DFT results

Compound	Symmetry	Case	expt.	Method	Calculated band gap [eV]
Rb2MnCl6	Fm-3m	spins up-up-down-down	-	GGA-PBEsol	1.41
SbN$_2$F$_5$	Immm	-	-	DD-PBE0	10.30
tetradymite-type Sb2SeTe2	R-3m	-3% biaxial strain in the (11-20) plane, other dimensions held	unstrained Sb2SeTe2 (R-3m): band gap = 0.34 eV (296 K, optical transmission)	vdW-DF-cx	0.00
LuPd$_3$B	Pm$\bar{3}$m	-	-	HSE	0.00
Fr$_4$NaAg$_3$S$_4$	C2/m	-	-	revTPSS	1.78
ordered Ir$_2$Si$_{0.5}$Ge$_{0.5}$	Pmn2$_1$	-	-	HISS	0.00
MgGe$_6$	Cmcm	same cell size and shape as NaGe$_6$	-	HSE	0.00
CoPd$_3$	R$\bar{3}$m	-	-	HSE	0.00